Calculated properties

- FeTaF6 (Fm-3m): LDA+U net magnetization 0.38 μ_B/atom
- FePtNi (I4mm): PBEsol+SOC net magnetization 1.22 μ_B/atom
- MnSi2 (P6_222): DFT (PBEsol) net magnetization 0.33 μ_B/atom
- GdFClI (R3m): HISS net magnetization 1.75 μ_B/atom
- AlCoIrTi (Pmmm), lattice parameters set to TiCoNiAl values: DFT (r2SCAN) net magnetization 0.24 μ_B/atom
- InMoO4 (Cmmm): r²SCAN+rVV10 net magnetization 0.17 μ_B/atom
- FeNNi2Zn (P4/mmm): PBEsol+SOC net magnetization 0.35 μ_B/atom
- Mg3NiO4 (Pm-3m), ε_[110] = -3%, uniaxial: hybrid DFT (HSE06) net magnetization 0.00 μ_B/atom
- quaternary Heusler MnCoNiSn (F-43m), -0.5% biaxial strain in the (001) plane: DFT (PBEsol) net magnetization 1.19 μ_B/atom; vs experiment: unstrained MnCoNiSn (F-43m): saturation moment per atom = 1.2 μB (5 K, magnetisation isotherm to 50 kOe)
- K2MoF5 (P4/mmm): DFT-LDA (remark: not the ground state) net magnetization 0.38 μ_B/atom
- Co5Pd (P-3m1), at 5 GPa: DFT (PBEsol) net magnetization 1.42 μ_B/atom
- Br6VZr (P-31m), under 4.5 GPa pressure: vdW-DF2 net magnetization 0.00 μ_B/atom
- Ti2MoVN4 (P3m1): DFT (PBEsol) net magnetization 0.10 μ_B/atom
- Co2GeZr (Immm): HISS net magnetization 0.56 μ_B/atom
- FePd7 (Fm-3m): DFT (r2SCAN) net magnetization 0.75 μ_B/atom
- Co5Ta (Cmmm), lattice parameters set to TaRh5 values: optB88-vdW net magnetization 0.99 μ_B/atom
- Au3Co2NiO6 (C2/m): GAM (remark: not the ground state; doubtful: the run may have ended in a false, metastable or unconverged electronic or spin state) net magnetization 0.00 μ_B/atom
- FeRuRh10 (C2/m): DFT (r2SCAN) (remark: not the ground state) net magnetization 0.35 μ_B/atom
- Ta2FeZn3 (R-3m): vdW-DF-cx (remark: not the ground state) net magnetization 0.00 μ_B/atom
- Se7TeVW3 (P3m1): HSE06+D3(BJ) net magnetization 0.09 μ_B/atom
- Re3Se4Te2 (P-3m1): PBEsol+SOC net magnetization 0.22 μ_B/atom
- Mn4FeNi3 (Fmm2): DFT (PBEsol) (remark: doubtful) net magnetization 0.08 μ_B/atom
- Cu2MgTi (P4/mmm): DFT (PBEsol) net magnetization 0.09 μ_B/atom
- BaCoLaO4 (I4mm): mBEEF net magnetization 0.39 μ_B/atom
- AsBaCoO6 (P312): r²SCAN+rVV10 net magnetization 0.22 μ_B/atom
- Cu3Au-type Pt3V, ε_[111] = -1%, uniaxial: MN15-L (remark: doubtful) net magnetization 0.36 μ_B/atom; vs experiment: unstrained Pt3V (Pm-3m): saturation moment per atom = 0.025 μB (4.2 K, high-field magnetization to 150 kOe)
- Ba2FeO6Ta (Fm-3m), lattice parameters set to Ba2AlTaO6 values: hybrid DFT (HSE06) net magnetization 0.50 μ_B/atom
- Ba2MnO6Ti (Fm-3m), lattice parameters set to Ba2ZrMnO6 values: hybrid DFT (HSE06) net magnetization 0.30 μ_B/atom
- F2Fe2OS2Sr2 (I4/mmm): HSE12 net magnetization 0.89 μ_B/atom
- Ni7Ge (Fm-3m): r²SCAN+SOC net magnetization 0.46 μ_B/atom
- CMo2V (P6_3/mmc): DFT (r2SCAN) net magnetization 0.20 μ_B/atom
- InVO2 (R-3m), +1.5% shear strain between [0001] and [1-100]: HSE03 net magnetization 0.50 μ_B/atom